Calculations on Ag2ZnSiO4 (I-4) with r2SCAN (remark: without LO-TO splitting) yield a highest optical phonon frequency at Γ of 885 1/cm. With BEEF-vdW, we obtain for Zr2P2TeSe (Imm2) (remark: without LO-TO splitting) a highest optical phonon frequency at Γ of 291 1/cm. With r2SCAN, we obtain for Ag2HgCl3I (P1) (remark: without LO-TO splitting) a highest optical phonon frequency at Γ of 235 1/cm. With PBEsol, we obtain for ZrTiCo2Cu2In2 (P-4m2) (remark: without LO-TO splitting) a highest optical phonon frequency at Γ of 237 1/cm. With r2SCAN, we obtain for Pb2Zn2SSe3 (R3m) (on the lattice of Hg2Zn2SSe3) (remark: without LO-TO splitting) a highest optical phonon frequency at Γ of 263 1/cm. Calculations on Sc3CoAl3Ge2 (P-62m) with MACE-MPA-0 (machine-learned potential) (remark: without LO-TO splitting) yield a highest optical phonon frequency at Γ of 340 1/cm. Calculations on SrMg2Pb2 (I4/mmm) with HSE06 (remark: without LO-TO splitting) yield a highest optical phonon frequency at Γ of 278 1/cm. Calculations on YScAu2Ga2 (P-3m1) with PET-OMAD-S (machine-learned potential) (remark: without LO-TO splitting) yield a highest optical phonon frequency at Γ of 222 1/cm. Calculations on ErCoAg (Imma) with PET-OMat-S (machine-learned potential) (remark: without LO-TO splitting) yield a highest optical phonon frequency at Γ of 249 1/cm. Calculations on ordered Hg0.6Zn0.4Te (I-4m2) (-2.4% uniaxial strain along [001]) with BEEF-vdW (remark: doubtful: the differences between the cells may be largely numerical noise or rounding; without LO-TO splitting) yield a highest optical phonon frequency at Γ of 169 1/cm. With PBEsol, we obtain for ScPdAs (F-43m) (remark: without LO-TO splitting) a highest optical phonon frequency at Γ of 235 1/cm. Calculations on scheelite-type ZrGeO4 (+4.5% biaxial strain in the (001) plane, other dimensions held) with r2SCAN (remark: without LO-TO splitting) yield a highest optical phonon frequency at Γ of 699 1/cm. When unstrained ZrGeO4 (I41/a) is measured, the highest zone-centre phonon is 802 cm⁻¹ (powder, Raman spectroscopy). With MACE-MPA-0 (machine-learned potential), we obtain for YCuOSe (P4/nmm) (remark: without LO-TO splitting) a highest optical phonon frequency at Γ of 468 1/cm. Calculations on Mn2N (P63/mmc) (at 4 GPa) with r2SCAN (remark: without LO-TO splitting) yield a highest optical phonon frequency at Γ of 594 1/cm. Calculations on Ba4P2ClBr (P2/m) with PBEsol (remark: without LO-TO splitting) yield a highest optical phonon frequency at Γ of 229 1/cm. Calculations on In5SnSb3Te (P1) (-3.6% uniaxial strain along [010], other dimensions held) with PET-OMat-S (machine-learned potential) (remark: without LO-TO splitting) yield a highest optical phonon frequency at Γ of 183 1/cm. Calculations on Ge3Si7 (R3m) (+1.5% biaxial strain in the (0001) plane, other dimensions held) with PBEsol (remark: without LO-TO splitting) yield a highest optical phonon frequency at Γ of 481 1/cm. Experiment gives Ge3Si7 (alloy, Fd-3m) a highest zone-centre phonon of 499 cm⁻¹ (film, Raman). With PET-OMat-S (machine-learned potential), we obtain for TaRhCo4 (F-43m) (remark: without LO-TO splitting) a highest optical phonon frequency at Γ of 360 1/cm. Calculations on Ba3OS2 (P-3m1) (+2.4% uniaxial strain along [1-100]) with PBEsol (remark: without LO-TO splitting) yield a highest optical phonon frequency at Γ of 292 1/cm. Calculations on Co7Al (Fm-3m) with r2SCAN (remark: without LO-TO splitting) yield a highest optical phonon frequency at Γ of 379 1/cm. With PBEsol, we obtain for SrPt2ZnMg (I-4m2) (remark: without LO-TO splitting) a highest optical phonon frequency at Γ of 285 1/cm. Calculations on LuTaO4 (Cmcm) with r2SCAN+D3(BJ)-ATM (remark: without LO-TO splitting) yield a highest optical phonon frequency at Γ of 917 1/cm. With WC, we obtain for NiSn (P63/mmc) (-1.5% uniaxial strain along [0001]) (remark: without LO-TO splitting) a highest optical phonon frequency at Γ of 300 1/cm. With r2SCAN, we obtain for awaruite (Ni3Fe) (+1.2% biaxial strain in the (001) plane) (remark: without LO-TO splitting) a highest optical phonon frequency at Γ of 290 1/cm. With PET-OMat-S (machine-learned potential), we obtain for Mn2InP2 (Cmmm) (on the lattice of Mn2InB2) (remark: without LO-TO splitting) a highest optical phonon frequency at Γ of 589 1/cm. With PET-MAD-S 1.6+D3(BJ) (machine-learned potential), we obtain for PF5 (P63/mmc) (at 1 GPa) (remark: without LO-TO splitting) a highest optical phonon frequency at Γ of 999 1/cm. With LDA, we obtain for NaCl-type SrO (-2.4% uniaxial strain along [111]) (remark: without LO-TO splitting) a highest optical phonon frequency at Γ of 226 1/cm. As measured, unstrained SrO (Fm-3m) has a highest zone-centre phonon of 227 cm⁻¹ (infrared dielectric response). Calculations on YLuTaAsO8 (I-4m2) with PBEsol (remark: without LO-TO splitting) yield a highest optical phonon frequency at Γ of 931 1/cm. With PBEsol, we obtain for BeCdSe2 (Cm) (-0.75% biaxial strain in the (010) plane) (remark: without LO-TO splitting) a highest optical phonon frequency at Γ of 510 1/cm. Calculations on Sc6NiRu2Ir3 (C2/m) (+3% uniaxial strain along [010]) with CHGNet 0.3.0 (machine-learned potential) (remark: without LO-TO splitting) yield a highest optical phonon frequency at Γ of 188 1/cm. Calculations on Sr2Fe2OS2F2 (I4/mmm) with PBEsol (remark: without LO-TO splitting) yield a highest optical phonon frequency at Γ of 514 1/cm. With r2SCAN, we obtain for ordered Ge0.75Si0.25O2 (R-3) (remark: without LO-TO splitting) a highest optical phonon frequency at Γ of 764 1/cm.